First-principles data

Hf2TiVO8 (C2/m, No. 12)
functional: r2SCAN meta-GGA
max. atomic spin moment m_s: 1.000 μ_B

ordered NiGe1.5Si0.5 (Aem2, No. 39)
functional: r2SCAN meta-GGA
maximum distance from Ge to its first-shell neighbors: 3.124 angstrom

VCrIr10 (Imm2, No. 44)
functional: SG4
DOS near E_F (about ±0.4 eV): 0.859 states/eV per atom

D022 niobium trialuminide
functional: LAK
reflectance R at λ = 589 nm: 52.43 %
index of refraction at 589 nm: 4.715
optical constant k at λ = 589 nm: 2.644
index of refraction at 193 nm: 1.576
optical constant k at λ = 193 nm: 3.391

ordered Nb2MoSi1.5Ge0.5 (Immm, No. 71)
functional: r2SCAN meta-GGA
DOS near E_F (about ±0.4 eV): 0.584 states/eV per atom
total-energy difference E − E(ordered Amm2): -0.979 meV atom⁻¹

C7H7ClO4 (P-1, No. 2), under 2 GPa
functional: r²SCAN+D3(BJ)
remark: without LO-TO splitting
highest optical phonon frequency at Γ: 3581 cm^-1

MnBeSeTe (P3m1, No. 156)
functional: PBEsol+DMFT
largest long-lived d-shell local moment in the paramagnetic state: 4.511 μ_B
maximum equal-time d-shell moment: 4.553 μ_B

Sc2InO (R-3m, No. 166)
functional: GGA-PBEsol
bulk modulus K: 109 GPa

Nb2W3Mo4 (P-3m1, No. 164)
functional: GGA-PBEsol
DOS near E_F (about ±0.2 eV): 0.429 states/eV per atom

K2HgSiTe4 (I-42m), +1.5% uniaxial strain along [001]
functional: mBJ
hole effective mass (harmonic mean over directions): 0.957 m0

CrNi6Pb (P4/mmm, No. 123)
functional: AM05
magnetization M: 0.2 Bohr magnetons per atom

V5CrFe4 (P4/mmm, No. 123)
functional: GGA-PBEsol
remark: doubtful: the run may have ended in a false, metastable or unconverged electronic or spin state
unit-cell parameter c: 14.18 angstrom

NiCu2Al3 (P4/mmm), on the lattice of AuCu2Al3
functional: optB88-vdW
DOS near E_F (about ±0.2 eV): 0.310 states/eV per atom

LaCuO3 (Pm-3m), at 8 GPa
functional: DFT-LDA
atomic volume: 11 Å³/atom
measured: LaCuO3 (P4/mmm) at ambient pressure: volume 11.59 Å³/atom (diffraction)

rocksalt scandium(III) nitride, +1.5% equibiaxial strain in (110), other strain components zero
functional: PET-OMAD-S (machine-learned potential)
E_strained − E_unstrained: 7.574 meV atom⁻¹
direction-averaged in-plane stress σ_ip (positive for tension): 7.182 GPa

Zn2LaAuTe4 (P2/m, No. 10), under 2 GPa
functional: GGA-PBEsol
remark: doubtful: the cell's symmetry or starting geometry may have kept it from a lower structure
DOS near E_F (about ±0.2 eV): 0.291 states/eV per atom